Simulation summary

At the non-SCC DFTB (tight binding) level, keatite (silica) shows an atomic volume of 13.4 Å³ per atom. Measurements on it find a volume of 13.34 Å³/atom (diffraction). According to PBEsol, Mo (molybdenum) has an atomic volume of 15.3 Å³ per atom. Experiment gives it a volume of 15.58 Å³/atom (diffraction). According to PBE, GaTaO4 (gallium tantalate) (Cmc21, no. 36) has an atomic volume of 13.0 Å³ per atom. At the PBE level, CuAgLa (P-6m2, no. 187) shows an atomic volume of 23.2 Å³ per atom. At the PET-MAD-S 1.6 (machine-learned potential) level, Al3Ga2InP6 (P31m, no. 157) shows an atomic volume of 21.2 Å³ per atom. According to PBE, TiZrGe2Si2 (C2, no. 5) has an atomic volume of 16.4 Å³ per atom. At the r2SCAN+D4 level, B6P (boron subphosphide) (R-3m, no. 166) shows an atomic volume of 8.6 Å³ per atom. According to PET-OMAD-S (machine-learned potential), NbTa2AsC2 (Pm, no. 6) has an atomic volume of 14.2 Å³ per atom. According to PBE+D3(BJ), ordered In0.5Ga0.5Se (Cm, no. 8) has an atomic volume of 27.0 Å³ per atom. According to PBEsol, Y2SiGeO7 (Cm, no. 8) has an atomic volume of 13.5 Å³ per atom. At the LDA level, ordered Al0.5Ga0.5As (P3m1, no. 156) shows an atomic volume of 22.3 Å³ per atom. According to RPBE, TiZrSr2O6 (Fm-3m, no. 225) has an atomic volume of 13.6 Å³ per atom. At the r2SCAN level, Pt4Pd2La9 (P1, no. 1) shows an atomic volume of 28.0 Å³ per atom. According to PET-OMat-S+D3(BJ) (machine-learned potential), Cu2SO4 (copper(I) sulfate) (Fddd, no. 70) has an atomic volume of 12.6 Å³ per atom. According to rev-vdW-DF2, SnSb2Te4 (R-3m, no. 166) has an atomic volume of 32.6 Å³ per atom. Experimentally, SnSb2Te4 (R-3m) has a volume of 31.94 Å³/atom (diffraction). According to PBEsol, ordered Si0.5Ge0.25Sn0.25 (R3m, no. 160) has an atomic volume of 24.0 Å³ per atom.